DFT results

| formula | symmetry | system | measured | functional | remark | result |
|---|---|---|---|---|---|---|
| Ta3Sn | Pm-3n | -3.6% biaxial strain parallel to (001), zero out-of-plane strain | - | r2SCAN | - | density of states within about 0.2 eV of the Fermi level 0.981 states/eV per atom; energy relative to the unstrained cell 71.21 meV/atom; mean in-plane stress, positive in tension -19.02 GPa |
| V3Te | Pm-3m | - | - | RPA@r2SCAN | - | formation energy -0.02 eV per atom |
| V2TiSiC4 | P3m1 | [0001] axis strained uniaxially by +1.5% | - | HSE06 | - | theoretical band gap 0.00 eV |
| TiAl3-type TaPd3 | - | - | - | CHGNet 0.3.0 (machine-learned potential) | - | lowest optical phonon at the zone centre (negative if imaginary) 70.42 cm⁻¹ |
| ScLa2Al2 | Cmmm | - | - | rVV10 | - | density of states within about 0.2 eV of the Fermi level 1.236 states/eV per atom |
| YZn2GaAl | Imm2 | - | - | r2SCAN | - | volume 18.0 Å³ per atom |
| Zr3Al | Pmmn | - | - | PET-MAD-S 1.6 (machine-learned potential) | - | formation energy -0.26 eV per atom |
| Ba4Sr2Te5S | Cm | - | - | HSE06 | - | energy of mixing from Ba2SrS3 and Ba2SrTe3 in the P-3m1 structure 25.78 meV/atom |
| Tl2Se | P-3m1 | lattice parameters set to In2Se values | - | PBEsol | doubtful | mean Fermi velocity 9.086 10⁵ m/s |
| Al2BP3 | I-4m2 | - | - | PBEsol | - | lattice constant a 3.594 Å; lattice constant c 16.04 Å; density 2.528 g/cm³; mean distance to the nearest neighbour 2.201 Å |
| RbAsS2 | Cc | ε_biax = -1% in the (010) plane | - | PBEsol | without LO-TO splitting | highest zone-center phonon frequency 428 cm⁻¹ |
| HfPt5Al4 | P4/mmm | - | - | vdW-DF2 | - | volume 16.5 Å³ per atom |
| Ta2V4C3 | P3m1 | on the lattice of Ta2Nb4C3 | - | vdW-DF3-opt1 | - | theoretical band gap 0.00 eV |
| CaS | P6_3/mmc | - | CaS (Fm-3m): volume 23.03 Å³/atom (diffraction) | PBEsol | - | volume 22.7 Å³ per atom |
| BiSbTe5 | Cm | - | - | evGW0@r2SCAN | - | theoretical band gap 0.72 eV |
| Mg2Ge2PBiAs2 | C2 | - | - | vdW-DF-cx | doubtful: the gap is so narrow that the bands may be inverted | mean electron effective mass 0.04 electron masses |
| Pt3Rh | Pm-3m | - | - | PBEsol | - | formation energy -0.01 eV per atom |
| In3Ga4PAs6 | Cm | - | - | r2SCAN | - | lattice constant a 17.99 Å; lattice constant b 4.115 Å; lattice constant c 10.08 Å; density 5.298 g/cm³; mean distance to the nearest neighbour 2.471 Å; β of the conventional cell 112.1 ° |
| SnCl3Br | Pmn2_1 | under an applied pressure of 4.5 GPa | - | LDA | - | volume 23.7 Å³ per atom |
| TeOCl2 | Pca2_1 | - | - | r2SCAN+D3(BJ) | doubtful: it relaxed to a cell whose proportions differ from the given one's by over 8% | theoretical smallest direct gap 3.308 eV |
| Li2ReCl6 | R-3 | - | - | r2SCAN+rVV10 | - | lattice constant a 6.192 Å; lattice constant c 17.25 Å; density 3.590 g/cm³; mean distance to the nearest neighbour 2.403 Å; mean distance from Cl to its 3 nearest neighbours 2.473 Å |
| CdHg3SSe3 | Pm | - | - | PBEsol | - | shear modulus (Hill average) 14.27 GPa; Young's modulus (Hill average) 39.28 GPa; highest zone-centre vibration of the computed cell 257.1 cm⁻¹; energy of mixing from Cd4SSe3 and Hg4SSe3 in the Pm structure 2.235 meV/atom; Poisson's ratio (Hill average) 0.377; longitudinal speed of sound in a polycrystal 3.133 km/s |
| AuCu4InSn2 | Pmm2 | - | - | PBEsol | - | volume 17.7 Å³ per atom |
| YAlN2 | P3m1 | +1.5% uniaxial strain along [1-100] | - | HSE06 | - | theoretical smallest direct gap 3.495 eV |